Computed values

DFT-r2SCAN run on Zr2TaSiC4 (P3m1), (11-20) surface, 5.1 Å film finished: density of states within about 0.2 eV of the Fermi level = 0.286 states/eV per atom
DFT-HSE06 run on RbAg₃Te₂ (P3̄m1, trigonal), neutral silver-site vacancy, 36-atom cell, chemical potentials of the pure elements finished: formation energy = 1.15 eV
AM05 run on BaN6 (P21/m), Ge substituting for N (site 5 of 6), 1 in 48 finished: net spin moment of the cell = 1 μB, largest spin moment on one atom = 0.738 μB
DFT-PBEsol run on C40 chromium disilicide (P6₂22, hexagonal), beryllium incorporated on the silicon sublattice, substituted fraction x = 1/18 (remark: doubtful: the moment doesn't fit the electron count, so bands are partly filled on this k-mesh) finished: theoretical widest gap near the Fermi level = 0.281 eV, theoretical gap between filled and empty levels = 0.000 eV [measured: undoped CrSi2 (P6222): band gap 0.35 eV]
HISS run on KAuS₃ (C2/c, monoclinic), (001) surface, film thickness 10.3 Å finished: electron affinity = 2.39 eV
DFT-r2SCAN run on stannite-type Cu₂HgGeTe₄, (100) surface, film thickness 12.3 Å finished: surface energy = 0.47 J/m2
rMS-RPBEl run on Li8NbO6 (R-3), S substituting for O, 4.17% S (remark: doubtful: a missing or small moment may come from starting with too little spin, or none) finished: density of states within about 0.4 eV of the Fermi level = 0.348 states/eV per atom
DFT-r2SCAN run on YZn₄In (Cmmm, orthorhombic) finished: volume = 18.3 Å³/atom
TM run on Sb2SSeTe (C2/m), sheet, 1 layer (remark: doubtful: it includes the strain energy of another functional's geometry) finished: formation energy = -0.22 eV/atom
DFT-HSE06 run on CaMgGe (P4/nmm, tetragonal), (001) surface, film thickness 14.6 Å finished: theoretical band gap = 0.57 eV
DFT-HSE06 run on Sc₄InN₃ (P6₃/mmc, hexagonal), neutral scandium-on-indium antisite defect, 48-atom cell, chemical potentials of the pure elements (remark: doubtful: it includes the strain energy of another functional's geometry) finished: formation energy = 1.64 eV
rev-vdW-DF2 run on Hf₃Te₂ (I4/mmm, tetragonal), indium incorporated on the hafnium sublattice (10-fold site), substituted fraction x = 1/15 finished: substitution energy = 0.86 eV
HISS run on HgZn₃S₃Se (R3m, rhombohedral), (112̄0) surface, film thickness 5.9 Å finished: ionization potential = 6.77 eV
MGGAC run on ScCo₂NiC (P4/mmm, tetragonal), neutral cobalt-on-nickel antisite defect, 30 atoms/cell finished: density of states within about 0.4 eV of the Fermi level = 0.630 states/eV per atom
DFT-r2SCAN run on Heusler VRu₂Ga, (110) surface, film thickness 4.2 Å finished: surface energy = 2.45 J/m2
DFT-r2SCAN run on PtAgCu₅Al (R3m, rhombohedral), lead incorporated on the silver sublattice, substituted fraction x = 1/4 finished: density of states within about 0.4 eV of the Fermi level = 0.313 states/eV per atom
DFT-HSE06 run on Nb₃In (Pm3̄n, cubic), vanadium incorporated on the indium sublattice, substituted fraction x = 1/8 finished: density of states within about 0.4 eV of the Fermi level = 0.910 states/eV per atom
HSE12+SOC run on HfTiNbSn, (110) thin film, ~12 Å thick, outermost Sn replaced by Pb finished: theoretical band gap = 0.00 eV
DFT-HSE06 run on PtAu₂Cu₃ (C2/m, monoclinic), neutral oxygen at an interstitial site, 36 atoms/cell finished: density of states within about 0.4 eV of the Fermi level = 0.223 states/eV per atom
TASK run on Bi₂Ge₃O₉ (P6₃/m, hexagonal), iridium incorporated on the bismuth sublattice, substituted fraction x = 1/4 finished: theoretical widest gap near the Fermi level = 2.334 eV, theoretical gap between filled and empty levels = 2.334 eV
DFT-r2SCAN run on Heusler MgNi₂Sb, (110) surface, film thickness 8.6 Å finished: surface energy = 0.80 J/m2
r2SCAN+rVV10 run on Ag2HfCl6 (P-31m), sheet, 2 layers finished: cleavage energy = 0.20 J/m2
BLYP run on Na2PdNiO4 (P2/m) (remark: doubtful: it includes the strain energy of another functional's geometry) finished: formation energy = -1.11 eV/atom
DFT-PBEsol run on wurtzite zinc selenide (P6₃mc, hexagonal), iron incorporated on the zinc sublattice, Fe doping level: 12.5% finished: theoretical gap between filled and empty levels = 0.000 eV